[PET-MAD-S 1.6 (machine-learned potential)] TiZrN₂ [P6̄m2], -1.5% (0001) biaxial strain: lowest ω_opt(Γ) (< 0 if imaginary) = 214.8 cm⁻¹
[PET-MAD-S 1.6 (machine-learned potential)] tungsten digermanide (WGe₂) [I4/mmm], under an applied pressure of 4.5 GPa: lowest ω_opt(Γ) (< 0 if imaginary) = 178.0 cm⁻¹
[r2SCAN meta-GGA] yttrium tantalate (YTaO₄) [P4̄m2]: formation energy = -3.33 eV atom⁻¹; vs expt.: YTaO4 (M' monoclinic, P2/c): formation enthalpy = -2067 kJ/mol (powder, 298 K, oxide melt solution calorimetry with literature oxide enthalpies)
[DFT (PBEsol)] In₂Ag₃Au [P6̄m2], +3.6% (0001) biaxial strain: lattice parameter a = 4.897 Å, lattice constant c = 5.624 Å, density ρ = 10.67 g/cc, average nearest-neighbor distance = 2.804 Å, minimum first-shell distance around Ag = 2.787 Å, d_max from Ag to its first coordination shell = 3.163 Å
[CHGNet 0.3.0 (machine-learned potential)] Mo₅Nb₂ [Fmmm], +2% [100] uniaxial strain: atomic volume = 16.6 Å³/atom
[rev-vdW-DF2] Mo₃WS₆Te₂ [Imm2], -1.5% (010) biaxial strain (remark: doubtful: the gap is so narrow that the bands may be inverted): electron effective mass m* = 0.54 mₑ
[DFT (PBEsol)] AlInCu₂O₄ [P6̄m2], under an applied pressure of 2 GPa: calculated smallest valence-to-conduction band gap at the same k-point = 1.003 eV
[DFT-LDA] Al₂AsP [P4̄m2], -3% [001] uniaxial strain: atomic volume = 21.0 Å³/atom